First-principles data

compound	symmetry	measured	functional	remark	result
Ba16AgCu15O24	Cm	-	r²SCANh	-	calculated electronic band gap Eg with SOC included 3.03 eV; ρ_calc 5.10 g cm⁻³; energy relative to competing phases 36 meV/atom
(21-31) Er3CuAl3Ge2 surface	P-62m	-	DFT-r2SCAN	-	surface energy per unit area 1.34 J/m²
BaCaZnS3	Pnma	-	DFT-HSE06	-	net spin moment 0.00 Bohr magnetons per atom
Sr8Sb5I	I-4	-	r²SCAN+rVV10	-	shear modulus μ 22 GPa; Young modulus 53 GPa
Li2Ni3AlO6	C2	-	DFT-r2SCAN	-	net spin moment 0.00 Bohr magnetons per atom
KCuSn3	I4mm	-	DFT-r2SCAN	-	shear modulus μ 19 GPa; Young modulus 50 GPa
(013) SmCu6In6 surface	Immm	-	DFT-r2SCAN	-	surface energy per unit area 1.08 J/m²
Sc16HfCo24Ir7	C2/m	-	DFT-r2SCAN	-	shear modulus μ 51 GPa; Young modulus 138 GPa
YBrF2	R-3m	-	DFT-HSE06	-	calculated Eg^dir 6.20 eV
cubic barium stannate	-	band gap 2.95 eV (cubic perovskite, single crystal, optical transmission)	QSGW	-	calculated band gap 4.35 eV
Sm5Bi4Te	I4/m	-	r²SCAN+rVV10	100% if the elements aren't told apart	percentage area of the main crystallographic form in the equilibrium habit 67 %
Cd8Te7S	F-43m	-	r²SCAN+rVV10	-	net spin moment 0.00 Bohr magnetons per atom
Na2Ni3O5	P-1	-	r²SCAN+U+rVV10	-	ρ_calc 5.18 g cm⁻³; energy relative to competing phases 41 meV/atom
AgIn2AsTe2	I-4m2	-	r²SCAN+rVV10	-	K0 49 GPa
(10-10) Hf6FePb2 surface	P-62m	-	DFT-r2SCAN	on (10−10), next to Hf	r²SCAN barrier height ΔE‡ for dissociating adsorbed H2O 0.08 eV; H2O dissociated-state energy with the fragments next to each other (r2SCAN meta-GGA) -3.69 eV
C6O3N6	P63/m	-	r²SCAN+rVV10	-	shear modulus μ 4 GPa; Young modulus 11 GPa